Computed values

Task: estimate the SevenNet-l3i5 (machine-learned potential) result for Fe (#225).
Answer: V/N 10.7 Å³/atom
Measurements on Fe (Im-3m) find a volume of 11.77 Å³/atom (300 K, diffraction).

Q: What does CHGNet 0.3.0 (machine-learned potential) give for Al₂O₆ScY (#164) (ε_biax = +2.4% in the (101̄0) plane)?
A: The V/N is 11.6 Å³/atom.

Task: estimate the DFT (PBEsol) result for AlBi₃Sc₂ (#187).
Answer: mean density of states in a window of roughly ±0.2 eV centred on E_F 0.358 states/eV per atom

Q: What does CHGNet 0.3.0 (machine-learned potential) give for Ni3In2Bi2 (C2/m) (+1.5% biaxial strain in the (100) plane)?
A: The V/N is 19.9 Å³/atom.

Task: estimate the DFT (PBEsol) result for Mg₅S₄Se (#160).
Answer: conduction-band effective mass 0.24 mₑ

Q: What does DFT (LDA) give for Hg₂STe (#156)?
A: The V/N is 28.9 Å³/atom.

Q: What does DFT (PBE) give for BiO₆RbZr₂ (#123)?
A: The mass density is 6.548 g/cm3, the average nearest-neighbor distance is 2.244 Å, the a-axis lattice constant is 4.177 Å, the cell parameter along the c axis is 8.326 Å and the average of the 12 shortest interatomic distances from the Rb site is 3.089 Å.

Q: What does EDIP (force field) give for 27R-CSi (ε_biax = -2.4% in the (0001) plane)?
A: The strain energy is 19.72 meV atom⁻¹ and the average in-plane stress (tensile positive) is -13.07 GPa.

Task: estimate the DFT (r2SCAN) result for PtRhW₆ (#123) (ε_biax = +2% in the (001) plane).
Answer: mean density of states in a window of roughly ±0.2 eV centred on E_F 0.871 states/eV per atom, strain energy 9.064 meV atom⁻¹ and average in-plane stress (tensile positive) 4.041 GPa

Q: What does PBE+U give for Tl3MnReO8 (Cm)?
A: The net spin moment is 0.00 μB/atom.

Task: estimate the CHGNet 0.3.0 (machine-learned potential) result for Cu3Au-type PbPt₃.
Answer: polycrystalline longitudinal elastic wave velocity v_l 3.349 km/s, polycrystalline transverse sound velocity 1.063 km/s and Debye temperature (elastic) 138.5 K

Q: What does MACE-MPA-0 (machine-learned potential) give for AlGaInP₃ (#156) (P3m1 ordering, 17% unlike pairs)?
A: The energy per atom referenced to the P3m1-ordered phase with 33% unlike pairs is -0.227 meV atom⁻¹.